formula	space group	observed	theory	volume [Å³ per atom]
Cd3Te2S	No. 36	-	r2SCAN+rVV10	31.1
Sr4Rh3C5	No. 12	-	DFT-PBEsol	18.5
germanium ditelluride (GeTe2)	No. 194	-	r2SCAN+D4	31.9
Sb4PSe7	No. 164	-	rev-vdW-DF2	25.8
Li2LaNb2O7	I4/mmm	-	DFT (r2SCAN)	12.0
KCuS	No. 62	-	r2SCAN+rVV10	28.6
Ho2CoC	No. 11	-	DFT (r2SCAN)	18.2
Fe2Pt3Al	P4/mmm	-	DFT (r2SCAN)	14.0
HfCuGa	No. 194	-	DFT (r2SCAN)	15.9
ordered Mg0.5Zn0.5S	No. 33	-	hybrid DFT (HSE06)	21.3
SrGe2O5	No. 55	-	hybrid DFT (HSE06)	11.6
CaCu5-type SrCu5	-	volume = 16.21 Å³/atom (diffraction)	optB86b-vdW	15.8
orthorhombic dysprosium orthoaluminate	-	-	r2SCAN+rVV10	10.1
SbSiTe3	R-3	-	r2SCAN+rVV10	32.4
K2TbCl5	No. 62	-	DFT (r2SCAN)	26.9
Cr2TeO6	P42/mnm	volume = 10.35 Å³/atom (diffraction)	DFT (r2SCAN)	10.4
Mg6FeO8	No. 225	-	DFT (r2SCAN)	9.8
RbRh2As2	No. 139	-	DFT (r2SCAN)	22.6
Ho4H9	No. 139	-	DFT (r2SCAN)	10.3
RhZn6	No. 15	-	vdW-DF-cx	13.7
orthorhombic BeSiN2	Pna21	volume = 8.36 Å³/atom (diffraction)	hybrid DFT (HSE06)	8.3
Sr2P	No. 227	-	DFT (r2SCAN)	42.2
dirubidium pentafluoroaluminate (Rb2AlF5)	No. 123	-	DFT (r2SCAN)	18.0
Ca6SnO8	No. 225	-	DFT (r2SCAN)	14.4
ordered Hg0.2Cd0.8O	No. 87	-	DFT (r2SCAN)	13.3
CaHf4Se8	No. 166	-	DFT (r2SCAN)	26.0
Sc4As3Se	No. 65	-	DFT (r2SCAN)	20.4
ordered Ga0.5Al0.5P	No. 115	-	B3LYP	21.1
Zr4Ga5	No. 139	-	DFT (r2SCAN)	18.9
CdAl4As4S	No. 8	-	DFT (r2SCAN)	23.2
Ga2AlN3	No. 36	-	DFT (r2SCAN)	11.1
ZrTaB4	No. 191	-	DFT (r2SCAN)	9.7